crystal, symmetry, system, functional, remark, result, expt.
CaCuOS, "Cmcm, #63", -, PBE, -, electronic density of states near the Fermi level (within about 0.2 eV) 0.602 states/eV per atom, -
HfSSe, P2/m, -1% uniaxial strain along [001], PET-OMat-S+D3(BJ) (machine-learned potential), -, cell volume per atom 22.9 Å^3/atom, -
NbVMoO8, Cm, -, r²SCAN, -, average electron effective mass 1.21 mₑ, -
HfGeTi2O8, "Pmm2, #25", shear strain of +2.25% between the [010] and [001] directions, PBE+rVV10L, -, theoretical band gap 2.25 eV, -
SnGe2SeTe2, P3m1, +3.6% shear strain between [0001] and [1-100], LDA, -, E(ε) − E(0) 4.634 meV/atom; σ_shear 1.580 GPa, -
HfZr4S10, R-3m, -, PBE, -, formation energy -1.26 eV atom⁻¹, -
ZrSiC2, "P3m1, #156", -, PET-OMat-S (machine-learned potential), -, lowest optical phonon frequency at Γ (imaginary shown as negative) 20.66 cm⁻¹, -
AuSbTe2, R3m, -0.5% biaxial strain in the (0001) plane, PET-MAD-S 1.6 (machine-learned potential), -, cell volume per atom 27.5 Å^3/atom, -
Li2O, "Pn-3m, #224", -, PBE, doubtful, lowest optical phonon frequency at Γ (imaginary shown as negative) 21.97 cm⁻¹, -
SnHfO3, R-3, -, rev-vdW-DF2, -, a 5.413 Å; c-axis length 20.39 Å; mass per unit volume 6.649 g/cc; mean distance to the closest neighbouring atom 2.102 Å; distance from oxygen to the closest atom in its first coordination shell 2.082 Å; d_max from O to its first coordination shell 2.182 Å, -
rutile GeO2, -, -3% equibiaxial strain in (001), RPBE, -, theoretical band gap 0.73 eV, "unstrained GeO2 (rutile, P42/mnm): band gap 4.68 eV"
InGaPAs, "P1, #1", "P1 ordering, 58% unlike pairs", PBE+D3, doubtful: it includes the strain energy of another functional's geometry, configurational energy (I212121 ordering taken as zero) -1.920 meV/atom, -
In2SbI, P63mc, -, PET-OMat-S+D3(BJ) (machine-learned potential), -, formation energy -0.13 eV atom⁻¹, -
PtNi3SiGe3, "Pm, #6", -, PBE, -, distance from silicon to the closest atom in its first coordination shell 2.339 Å; d_max from Si to its first coordination shell 2.825 Å, -
SnSiO4, "C2, #5", -, PBE, -, lowest optical phonon frequency at Γ (imaginary shown as negative) 39.61 cm⁻¹; mean high-frequency relative permittivity 2.696; directionally averaged long-wavelength refractive index 1.642, -
Ti4HgPbC2, P-6m2, -, MACE-MPA-0 (machine-learned potential), -, cell volume per atom 15.4 Å^3/atom, -
matlockite PbFCl, -, at 2 GPa, r²SCAN, -, cell volume per atom 19.7 Å^3/atom, PbFCl (P4/nmm) at ambient pressure: volume 20.32 Å³/atom (diffraction)
hexagonal La2O3, P-3m1, +3% biaxial strain in the (0001) plane, PBEsol, -, E(ε) − E(0) 18.80 meV/atom; ⟨σ∥⟩ (tension positive) 6.141 GPa, -
TiSi, Cmmm, +1.2% biaxial strain in the (100) plane, PBEsol, without LO-TO splitting, top zone-centre optical mode 354 cm⁻¹, -
PbRuO3, "Pm-3m, #221", at 5 GPa, r²SCAN, -, magnetization M 0.42 μB per atom, -
Au2Sb, "P4/nmm, #129", in the Zn2Sb lattice, PBEsol, -, mean distance to the closest neighbouring atom 2.734 Å; Au-site bond distance averaged over the first neighbor shell 2.867 Å, -
Cu, -, "+1.6% [110] uniaxial strain, lateral dimensions fixed", PBEsol, -, electronic density of states near the Fermi level (within about 0.2 eV) 0.301 states/eV per atom; mean Fermi velocity ⟨vF⟩ 10.83 10⁵ m/s; E(ε) − E(0) 2.313 meV/atom; uniaxial stress (tension positive) 3.861 GPa, -
LaNbO4, "P-4m2, #115", -, LAK, -, cell volume per atom 13.0 Å^3/atom, LaNbO4 (C2/c): volume 13.95 Å³/atom (diffraction)
Ta3NiSi4, Pm, -, PET-OMat-S (machine-learned potential), -, lowest optical phonon frequency at Γ (imaginary shown as negative) 95.68 cm⁻¹, -
rock-salt ZrN, -, -, r²SCAN, without LO-TO splitting, top zone-centre optical mode 488 cm⁻¹, -
WO3, "P-421m, #113", -1.2% equibiaxial strain in (001), r²SCAN, doubtful, hole eff. mass (directional harmonic avg.) 1.592 mₑ, -
ZrTi3Si8, "Amm2, #38", uniaxial [100] strain of -1.5%, PBEsol, -, cell volume per atom 14.4 Å^3/atom, -
WMoTe4, "P-6m2, #187", -, rVV10, doubtful, hole eff. mass (directional harmonic avg.) 1.374 mₑ, -
Ru, -, -2.4% equibiaxial strain in (11-20), GFN1-xTB (tight binding), -, E(ε) − E(0) 26.66 meV/atom; ⟨σ∥⟩ (tension positive) -13.21 GPa, -
MgCdTe2, "R3m, #160", -, PBEsol+D3, -, Hill shear modulus 11.72 GPa; aggregate Young's modulus Y (VRH) 32.12 GPa; second-order elastic constant C11 61.48 GPa; second-order elastic constant C12 34.09 GPa; second-order elastic constant C13 30.22 GPa, -
Ba2FeNbO6, "Amm2, #38", "collinear AFM, moments changing sign from one (100) plane to the next", HSE06, -, magnetization M 0.00 μB per atom, -
GeSi5N8, "I-4, #82", -, HSE06@PBE, -, theoretical minimum vertical band gap 5.406 eV, -